DFT results

Within HSE06, Na2OsRuF12 (C2) is found to have a magnetization M of 0.4 μB/atom.
FeCo5Ni2 (I4/mmm) was studied in PBEsol, where its magnetization M equals 1.5 μB/atom.
Within PBEsol, MnCo2In (Fm-3m) is found to have a magnetization M of 1.1 μB/atom.
Within r2SCAN+SOC, the (0001) face of Ti2Pd2Sn (R-3m) (4.7 Å slab) is found to have a magnetization M of 0.4 μB/atom.
The (010) face of CoCuInBi (Pmc2_1) (5.5 Å slab) was studied in HSE06, where its magnetization M equals 0.4 μB/atom.
Ba2NiN2 (I4/mmm) was studied in PBEsol+SOC, where its magnetization M equals 0.4 μB/atom.
Within PBEsol, a (100) film of FeIr2Pt (about 8 Å thick, with Co for the outermost Fe) is found to have a magnetization M of 0.7 μB/atom.
Within HSE06, Fe5Co6Si (Immm) is found to have a magnetization M of 2.2 μB/atom.
The (10-10) surface of MnGe (P6/mmm) (11.6 Å film) was studied in r2SCAN, where its magnetization M equals 1.3 μB/atom.
Within r2SCAN, Mn2PtCu (F222) (remark: not the ground state) is found to have a magnetization M of 2.1 μB/atom.
Within HSE06, the (010) face of Hf2CrN3 (Immm) (8.9 Å slab) is found to have a magnetization M of 0.4 μB/atom.
The (001) face of CaMnF6 (Fm-3m) (8.1 Å slab) was studied in PBEsol, where its magnetization M equals 0.4 μB/atom.
Within PBEsol, ScMnGe (I4/mmm) is found to have a magnetization M of 0.5 μB/atom.
Within PBEsol, the (100) surface of ZrTaCoSi2 (I-4m2) (5.7 Å film) is found to have a magnetization M of 0.0 μB/atom.
Within PBEsol, RuTlTeO6 (P312) is found to have a magnetization M of 0.1 μB/atom.
Within rVV10, a two-dimensional structure of FeNb2S6 (C2/m) (1-layer-thick film) is found to have a magnetization M of 0.2 μB/atom.
Within PBEsol+SOC, the (100) surface of TbAg2Si2 (I4/mmm) (4.1 Å film) is found to have a magnetization M of 1.2 μB/atom.
Within PBEsol, a slab cut parallel to the (001) plane of CeSbTe (around 9 angstroms thick, outermost tellurium swapped out for sulfur) is found to have a magnetization M of 0.2 μB/atom.
Within LDA, L10 FeNi (P4/mmm) is found to have a magnetization M of 1.6 μB/atom. When Fe0.5Ni0.5 (alloy, Fm-3m) is measured, the saturation moment per atom is 1.65 μB (magnetisation).
The (001) face of YMoO3 (Pnma) (10.4 Å slab) was studied in HISS (remark: not the ground state), where its magnetization M equals 0.6 μB/atom.
Within r2SCAN, the (010) face of HfCo6Ga5 (Cmmm) (18.3 Å slab) is found to have a magnetization M of 0.4 μB/atom.
CoPt2Ni3 (Cm) was studied in PBEsol, where its magnetization M equals 0.8 μB/atom.
The (010) face of Co2Ag3Al3 (Cm) (7.2 Å slab) was studied in HSE03, where its magnetization M equals 0.4 μB/atom.
Within HSE12, the (110) surface of MnFeAl (I4mm) (9.4 Å film) is found to have a magnetization M of 2.0 μB/atom.
Within PBEsol+SOC, TaFeTe2 (P3m1) is found to have a magnetization M of 0.2 μB/atom.
Within PBEsol, the (110) face of VIrCoAl (F-43m) (6.2 Å slab) is found to have a magnetization M of 0.0 μB/atom.
The (010) surface of Fe3B4 (Immm) (5.9 Å film) was studied in PBEsol, where its magnetization M equals 0.6 μB/atom.
In2Ga2ZnCuO8 (Pm) was studied in HSE06, where its magnetization M equals 0.1 μB/atom.
The (010) face of copper germanate (P2_1/c) (6.8 Å slab) was studied in HSE06 (remark: doubtful: two programs disagree under PBEsol), where its magnetization M equals 0.2 μB/atom.
NaCl-type cerium antimonide was studied in optPBE-vdW, where its magnetization M equals 0.4 μB/atom. In experiments on it, the saturation moment per atom is 1 μB (field-aligned paramagnetic phase above the 1/3 plateau, single crystal, SQUID magnetometry).
ZrMnZnCu3 (R3m) was studied in r2SCAN, where its magnetization M equals 0.6 μB/atom.
Y3TiO6 (R3) was studied in HSEsol, where its magnetization M equals 0.1 μB/atom.